First-principles data

Compound  Symmetry  System  Theory  Remark  Result  measured
TaPtTe4  P2/m  -  GGA-PBEsol  -  density of states within about 0.2 eV of the Fermi level 0.595 states/eV per atom  -
LuPtC2  P4/nmm  -  PET-OMat-S (machine-learned potential)  -  formation energy -0.10 eV/atom  -
IrCoIn2  P4/mmm  -  WC  -  net magnetic moment 0.14 μB/atom  -
Pb2Si3O8  C2/m  -  HSE06 hybrid DFT  -  mean distance from the Pb site to its 6 nearest neighbours 2.767 Å  -
Y6GeTe3Se2  C2/m  -  HSE06 hybrid DFT  -  density of states within about 0.4 eV of the Fermi level 0.341 states/eV per atom  -
Al2SnGeO7  Cm  -  HSE06 hybrid DFT  -  calculated smallest direct gap 4.671 eV  -
ordered Sr2CaSn0.5Ge0.5Se4  C2/m  +3.6% shear deformation between [001] and [010]  r2SCAN meta-GGA  -  mean distance to the nearest neighbour 2.969 Å; shortest distance from Sn to its first shell of neighbours 2.975 Å; longest distance from Sn to its first shell of neighbours 3.083 Å  -
MoOBr2  C2/m  at 6 GPa  GAM  -  density of states within about 0.2 eV of the Fermi level 0.376 states/eV per atom  -
ScIr2Ga4  R-3m  -  r2SCAN meta-GGA  -  density of states within about 0.2 eV of the Fermi level 0.419 states/eV per atom; shear modulus (Hill average) 45.79 GPa; Young's modulus (Hill average) 125.1 GPa; elastic constant C11 250.8 GPa; elastic constant C12 148.6 GPa; elastic constant C13 90.18 GPa  -
LT-TiPtGe  -  ε_biax = +1.2% in the (110) plane  PET-OMat-S (machine-learned potential)  -  energy relative to the unstrained cell 3.949 meV/atom; mean in-plane stress, positive in tension 2.887 GPa  -
C7H3F2P  P21/m  -  HSE06+D3(BJ)  doubtful: the cell isn't fully relaxed  calculated band gap 3.41 eV  -
ZrSiO4  I41/amd  ε_biax = +1% in the (110) plane  HSEsol  -  calculated band gap 6.37 eV  unstrained ZrSiO4 (I41/amd): band gap 7.1 eV (estimate from synchrotron-excited luminescence spectra)